First-principles data

We ran HSE06 on olivine-type NiLiPO$_4$ and found that its calculated energy band gap is 5.52 eV. As measured, it has an optical gap of 5.1 eV (powder, main absorption edge in diffuse reflectance). We ran HSE06 on NpIn$_2$Br$_4$Cl$_2$ in No. 12 and found that its calculated energy band gap is 2.41 eV. We ran HSE06 on V9Te8 in P1 and found that its calculated energy band gap is 0.83 eV. When RuZn$_2$Na$_3$O$_6$ in No. 12 is calculated with HSE06, the calculated energy band gap is 2.50 eV. We ran HSE06 on NpCe$_3$K$_3$S$_8$ in No. 166 and found that its calculated energy band gap is 2.44 eV. When BeCd$_3$Te$_4$ in No. 121 is calculated with HSE06, the calculated energy band gap is 2.07 eV. When MnNi$_5$Se$_8$ in No. 216 is calculated with HSE06, the calculated energy band gap is 0.00 eV. When Y4PdO7 in P-1 is calculated with r2SCAN, the calculated energy band gap is 1.55 eV. When Zn$_2$RuZr$_3$ in No. 164 is calculated with r2SCAN, the calculated energy band gap is 0.00 eV. When TiGaTl$_2$Br$_6$ in No. 2 is calculated with HSE06, the calculated energy band gap is 2.41 eV. We ran GW (G₀W₀@r²SCAN) on VP$_2$O$_7$ in No. 4 and found that its calculated energy band gap is 2.04 eV. We ran HSE06 on PuNdSbI$_2$ in No. 156 (remark: 4f levels left out) and found that its calculated energy band gap is 0.00 eV.